Simulation summary

When hexagonal iron phosphide (Fe$_2$P) (No. 189) is calculated with DFT-r2SCAN, the near-Fermi-level density of states (DOS, window half-width ≈ 0.4 eV) is 0.611 states/eV per atom, the spin polarisation of the electronic states near the Fermi level is -58.14 % and the largest local spin magnetic moment μ$_{spin}$ is 2.501 Bohr magnetons. When it is measured, the ordered moment is 2.2 μB (for Fe, the largest, at the site with five P neighbours, by neutron diffraction). We ran rSCAN on O substituting for N (next to 5 Ti and 1 Zr) in ZrTi3N4 (Cmmm) (1 in 16) and found that its near-Fermi-level density of states (DOS, window half-width ≈ 0.4 eV) is 0.412 states/eV per atom.